Computed values

HSE predicts that Hf3Nb3Pt2 (space group Pmm2) (-1.5% uniaxial strain along [010]) has an average DOS within approximately ±0.2 eV of the Fermi level of 0.389 states/eV per atom, a total energy per atom referenced to zero strain of 4.066 meV atom⁻¹ and a uniaxial stress (tension positive) of -4.836 GPa.
HSE03 gives bcc Sn (space group Im-3m) (at 4.5 GPa) an average DOS within approximately ±0.2 eV of the Fermi level of 0.497 states/eV per atom and a mean Fermi velocity ⟨vF⟩ of 17.18 10⁵ m/s.
r²SCAN gives orthorhombic CrB an average DOS within approximately ±0.2 eV of the Fermi level of 0.604 states/eV per atom and a mean Fermi velocity ⟨vF⟩ of 3.608 10⁵ m/s.
r²SCAN gives Ca3Ni2O5 (space group Cmmm) an average DOS within approximately ±0.2 eV of the Fermi level of 0.307 states/eV per atom and a maximum site-projected spin moment of 0.042 μ_B.
r2SCAN+D3(BJ) gives ZnTe (space group P6_3/mmc) an average DOS within approximately ±0.2 eV of the Fermi level of 0.267 states/eV per atom and a mean Fermi velocity ⟨vF⟩ of 4.963 10⁵ m/s.
r²SCAN gives Ba2CuO3 (space group Immm) (+3.6% biaxial strain in the (001) plane) an average DOS within approximately ±0.2 eV of the Fermi level of 0.117 states/eV per atom, a total energy per atom referenced to zero strain of 17.91 meV atom⁻¹ and an average in-plane stress (tensile positive) of 4.609 GPa.
r²SCAN gives Mo4WAl (space group C2/m) (-1% biaxial strain in the (001) plane) an average DOS within approximately ±0.2 eV of the Fermi level of 0.510 states/eV per atom, a total energy per atom referenced to zero strain of 4.366 meV atom⁻¹ and an average in-plane stress (tensile positive) of -4.620 GPa.
GGA-PBEsol gives BaAgSi6 (space group P4/mmm) an average DOS within approximately ±0.2 eV of the Fermi level of 0.336 states/eV per atom.
EV93 gives NiIr2Se4 (space group C2/m) (-1.6% uniaxial strain along [001]) an average DOS within approximately ±0.2 eV of the Fermi level of 0.750 states/eV per atom.
HSE gives full-Heusler MnCo2Ge (+3% biaxial strain in the (001) plane, other dimensions held) an average DOS within approximately ±0.2 eV of the Fermi level of 0.462 states/eV per atom, a spin polarization near EF of -35.75 % and a maximum site-projected spin moment of 3.793 μ_B. In experiments on unstrained MnCo2Ge (Fm-3m), the ordered moment is 3.25 μB (for Mn, XMCD).
BLYP predicts that Hf4CrN4 (space group I4/m) has an average DOS within approximately ±0.2 eV of the Fermi level of 0.302 states/eV per atom, a spin polarization near EF of -38.54 % and a maximum site-projected spin moment of 0.670 μ_B.
r²SCAN gives TaLi5Zn4 (space group P4/mmm) (remark: doubtful) an average DOS within approximately ±0.2 eV of the Fermi level of 0.447 states/eV per atom.
GGA-PBEsol gives Ti2SiC MAX phase (remark: doubtful) an average DOS within approximately ±0.2 eV of the Fermi level of 0.363 states/eV per atom.
LDA (VWN) gives Ni4RhAl5 (space group P4/mmm) an average DOS within approximately ±0.2 eV of the Fermi level of 0.380 states/eV per atom.
r²SCAN predicts that Ni2AuSn2 (space group P3m1) has an average DOS within approximately ±0.2 eV of the Fermi level of 0.383 states/eV per atom.
GGA-PBEsol gives Ru3Co3Ni (space group I4mm) an average DOS within approximately ±0.2 eV of the Fermi level of 1.363 states/eV per atom, a spin polarization near EF of -18.71 % and a maximum site-projected spin moment of 1.204 μ_B.
GGA-PBEsol gives IrNi4CuAl4 (space group Cm) (-1.5% biaxial strain in the (100) plane) an average DOS within approximately ±0.2 eV of the Fermi level of 0.384 states/eV per atom, a total energy per atom referenced to zero strain of 5.624 meV atom⁻¹ and an average in-plane stress (tensile positive) of -5.139 GPa.
r²SCAN gives ordered Ge0.8Si0.2C (space group Cm) (+0.5% uniaxial strain along [010]) (remark: doubtful) an average DOS within approximately ±0.2 eV of the Fermi level of 0.093 states/eV per atom.
vdW-DF-C09 gives LaPdAuSn2 (space group P4/nmm) (+1.5% uniaxial strain along [110], other dimensions held) an average DOS within approximately ±0.2 eV of the Fermi level of 0.413 states/eV per atom, a total energy per atom referenced to zero strain of 2.038 meV atom⁻¹ and a uniaxial stress (tension positive) of 1.847 GPa.
r²SCAN predicts that Co4Pd3Ni (space group Immm) has an average DOS within approximately ±0.2 eV of the Fermi level of 0.694 states/eV per atom, a spin polarization near EF of -70.14 % and a maximum site-projected spin moment of 2.078 μ_B.
GGA-PBEsol gives In2AlN2As (space group Cm) an average DOS within approximately ±0.2 eV of the Fermi level of 0.183 states/eV per atom.
HSE predicts that CeAu2Sn2 (space group I4/mmm) (remark: doubtful) has an average DOS within approximately ±0.2 eV of the Fermi level of 0.251 states/eV per atom and a maximum site-projected spin moment of 1.020 μ_B.
r²SCAN predicts that CoNi3Si4 (space group R3) (+3% biaxial strain in the (11-20) plane, other dimensions held) has an average DOS within approximately ±0.2 eV of the Fermi level of 0.292 states/eV per atom, a total energy per atom referenced to zero strain of 27.80 meV atom⁻¹ and an average in-plane stress (tensile positive) of 12.50 GPa.
DFT-LDA predicts that WRhNi2 (space group I4/mmm) has an average DOS within approximately ±0.2 eV of the Fermi level of 0.706 states/eV per atom and a mean Fermi velocity ⟨vF⟩ of 3.290 10⁵ m/s.